{"compound": "LaGaSeS", "space_group": "Pm", "method": "HSE06 hybrid DFT", "softest optical mode frequency at q = 0 (negative if unstable) [cm-1]": 87.80}
{"compound": "monoclinic GaAl3Sb3As", "space_group": "Pm, #6", "method": "DFT (PBEsol)", "atomic volume [Å³ per atom]": 27.5}
{"compound": "hexagonal BaCuBi", "space_group": "P-6m2, #187", "method": "vdW-DF2", "atomic volume [Å³ per atom]": 34.5, "measured": "BaCuBi (P63/mmc): volume 30.43 Å³/atom (diffraction)"}
{"compound": "tetragonal AuInAt4", "space_group": "I-4, #82", "system": "with the lattice vectors of AgInAt4", "method": "r2SCAN meta-GGA", "softest optical mode frequency at q = 0 (negative if unstable) [cm-1]": 12.96}
{"compound": "hexagonal ZnS (zinc sulfide)", "space_group": "P63mc, #186", "method": "DFT (PBEsol)", "static k value": 9.0, "measured": "ZnS (phase not stated): static permittivity 8.3 (bulk value)"}
{"compound": "cubic RuNiCuGa", "space_group": "F-43m, #216", "method": "DFT (PBEsol)", "bulk resistivity at room temperature [μΩ-cm]": 16.7}
{"compound": "hexagonal Lu2S", "space_group": "P63mc, #186", "method": "DFT (PBEsol)", "atomic volume [Å³ per atom]": 22.5}
{"compound": "monoclinic ordered Sn0.375Si0.375Ge0.25", "space_group": "Cm, #8", "method": "DFT (PBEsol)", "atomic volume [Å³ per atom]": 25.8}